Calculated properties

PBEsol predicts that Ti₂WTaN₄ (P3m1, trigonal) has a density of states within about 0.4 eV of the Fermi level of 0.401 states/eV per atom.

PBEsol+SOC gives VWO₄ (Cmmm, orthorhombic) a density of states within about 0.2 eV of the Fermi level of 0.542 states/eV per atom.

SevenNet-l3i5 (machine-learned potential) gives AlLuLaScO₆ (R3, rhombohedral) a lowest optical phonon at the zone centre (negative if imaginary) of 113.0 cm⁻¹.

PBEsol predicts that ordered Sn₀.₂Si₀.₈C (I4̄m2, tetragonal) (under 15 GPa pressure) has a volume of 10.6 Å³/atom.

PBEsol predicts that ordered AlP₀.₅As₀.₅ (R3m, rhombohedral) (-1.5% isotropic strain within the (0001) plane) has a lattice constant a of 3.882 Å, a lattice constant c of 19.48 Å, a density of 3.132 g/cm³, a mean distance to the nearest neighbour of 2.381 Å, a shortest distance from P to its first shell of neighbours of 2.368 Å and a longest distance from P to its first shell of neighbours of 2.373 Å.

PBE predicts that AlMn₈VNb₂ (P3m1, trigonal) has a lattice constant a of 4.737 Å and a lattice constant c of 7.777 Å.

HSE06 gives ordered GaP₀.₆As₀.₄ (I4̄m2, tetragonal) a computed band gap of 1.86 eV. Measurements on GaP0.6As0.4 (alloy, F-43m) find a band gap of 2.1 eV (300 K).

PBE predicts that ordered Ge₀.₂₅Si₀.₇₅ (C2/m, monoclinic) ([100] axis strained uniaxially by +0.75%) has a lattice constant a of 13.10 Å, a lattice constant b of 3.917 Å, a lattice constant c of 6.775 Å, a density of 3.047 g/cm³, a mean distance to the nearest neighbour of 2.390 Å and a shortest distance from Ge to its first shell of neighbours of 2.414 Å.

PBEsol gives Al₂YScN₄ (Pm, monoclinic) a hole mass (harmonic mean over directions) of 1.753 m_e.

PBE+D3(BJ) predicts that demicheleite-(I) (BiSI) (Pnma, orthorhombic) ([010] axis strained uniaxially by +1.5%) has a volume of 29.9 Å³/atom. Measurements on unstrained BiSI (Pnma) find a volume of 29.62 Å³/atom (diffraction).

Vashishta (force field) gives high quartz (SiO₂) (-1% isotropic strain within the (0001) plane) a volume of 13.2 Å³/atom. Measurements on unstrained SiO2 (P6222) find a volume of 13.23 Å³/atom (diffraction).

revPBE gives a 2D slab of BePTe₃ an ionization energy of 4.93 eV.

PBE gives MgY4ScOs2 (R-3m) (at 3 GPa) a change in volume of -3.282 %.

r2SCAN predicts that GaFeMnAs (P2₁, monoclinic) (+1.5% isotropic strain within the (010) plane) has a net magnetic moment of 1.06 μB/atom.

rev-vdW-DF2 gives Pt2Se3Te (P3m1) a volume of 22.0 Å³/atom.

PBEsol predicts that a 2D slab of Bi₂Sb₄Se₆Te₃ (biaxial strain ε_∥ = +2.4%) has a mean electron effective mass of 0.09 m_e.

PBEsol predicts that BaSrHfSnO6 (P42/mmc) (remark: doubtful) has a hole mass (harmonic mean over directions) of 1.155 m_e.

AM05 predicts that NbScSr₂O₆ (I4/m, tetragonal) (remark: doubtful) has a mean electron effective mass of 0.76 m_e.

PBEsol gives Mn2Co5Pt3 (P3m1) (remark: doubtful) a density of 13.74 g/cm³, a mean distance to the nearest neighbour of 2.449 Å, a lattice constant a of 2.591 Å, a lattice constant c of 20.58 Å and a mean distance from the Mn site to its 12 nearest neighbours of 2.487 Å.

r2SCAN gives InCuTe₂ (P4/mmm, tetragonal) a density of states within about 0.2 eV of the Fermi level of 0.494 states/eV per atom and a mean Fermi velocity of 6.674 10⁵ m/s.

PBE gives Cu2In2S3Se (C2) (remark: doubtful: the gap is so narrow that the bands may be crossed or inverted) a computed smallest direct gap of 0.061 eV. Experimentally, CuInS1.5Se0.5 (alloy, I-42d) has a band gap of 1.3 eV (film, spray pyrolysis).

PBEsol+D3(BJ) predicts that HgCdSeTe (Pmm2, orthorhombic) has a volume of 30.6 Å³/atom.

GFN1-xTB (tight binding) predicts that ordered MoS₀.₂₅Se₁.₇₅ (P3m1, trigonal) (+2% (0001) biaxial strain, out-of-plane dimension fixed) has a hole mass (harmonic mean over directions) of 2.072 m_e.

PBE+D3 predicts that a sheet of Sb2SeTe2 (+3% biaxial strain in its plane) has an energy relative to the unstrained cell of 13.71 meV/atom and a mean in-plane stress, positive in tension of 2.242 N/m.